Calculated properties

MoVS₄ in P6̄m2, bismuth substitutional on vanadium (Bi(V)), 1 of 4 replaced by PBE+D3(BJ) → density of states within about 0.4 eV of the Fermi level 0.349 states/eV per atom, net spin moment of the cell 0.001 μB, largest spin moment on one atom 0.001 μB
SnSb₂Te₄ in R3̄m by TPSS → computed smallest direct gap 0.307 eV
CdAl₅ in P2/m by PET-OMAD-S (machine-learned potential) → volume 17.2 Å³ per atom
Al₃PAsSb in Imm2 by MACE-MPA-0 (machine-learned potential) → volume 24.2 Å³ per atom
NbMo₂CN₂ in P3m1, neutral native nitrogen interstitial (Nᵢ), supercell size: 24 atoms by DFT (r2SCAN) → density of states within about 0.4 eV of the Fermi level 0.289 states/eV per atom
ordered PtGe₀.₅Si₀.₅ in Pmc2₁, neutral germanium monovacancy (V(Ge)), supercell size: 32 atoms by DFT (r2SCAN) → density of states within about 0.4 eV of the Fermi level 0.235 states/eV per atom
YPtSb in F4̄3m, vanadium substitutional on yttrium, 12.5% V doping by DFT (PBE) → lattice constant a 6.575 Å, mean distance from the doped site to its 4 nearest neighbours 2.666 Å, change in volume per atom -1.799 %
ordered Ge₀.₅Si₀.₅O₂ in C222₁ by DFT (PBE) → formation energy -2.20 eV per atom
WMoS₃Se in Cm, freestanding sheet, 1-layer by vdW-DF-cx (remark: doubtful) → ionization potential 6.02 eV
Ta₂NbGe₄Si₂, thin film exposing the (001) face, thickness ≈ 13 Å, indices referred to the ordered cell by DFT (PBEsol) → lattice constant a 4.888 Å, lattice constant b 8.459 Å, mean distance to the nearest neighbour 2.610 Å, height between the outermost atoms 11.43 Å
chalcopyrite CuGaSe₂ by DFT (r2SCAN) → volume 21.8 Å³ per atom [experiment: volume = 21.76 Å³/atom (293 K, diffraction)]
WPtPd(100) in Imm2, t_film = 6.9 Å by rev-vdW-DF2 (remark: doubtful: it includes the strain energy of another functional's geometry) → surface energy 2.85 J/m²